VMn2Al5 (I4/mmm, no. 139), (100) facet, t_film = 9.5 Å by BEEF-vdW → theoretical band gap 0.00 eV
LiFeMoO4Cl (P21/m), Ga substituting for Fe, 1 in 4 by DFT (r2SCAN) → lattice constant a 5.049 Å, lattice constant b 6.832 Å, lattice constant c 6.919 Å, mean distance from the doped site to its 4 nearest neighbours 1.943 Å, change in volume per atom -1.788 %
Ni2Cu3Ag3Al2 (Pm, no. 6) by EAM (force field) → shear modulus (Hill average) 29.18 GPa, Young's modulus (Hill average) 80.58 GPa, highest zone-centre vibration of the computed cell 329.8 cm⁻¹, energy of mixing from NiCu3Al and NiAg3Al in the R3m structure 20.03 meV/atom, Poisson's ratio (Hill average) 0.381, longitudinal speed of sound in a polycrystal 4.395 km/s
α-bismuth monoiodide, Sn substitutional on Bi (site 2 of 4), 6.25% Sn substitution by GW (G0W0@r2SCAN) → theoretical widest gap near the Fermi level 0.518 eV, theoretical gap between filled and empty levels 0.518 eV [experimental value: BiI (C2/m): band gap = 0.17 eV (roughly, a direct gap, at 80 K, by angle-resolved photoemission, on a single crystal)]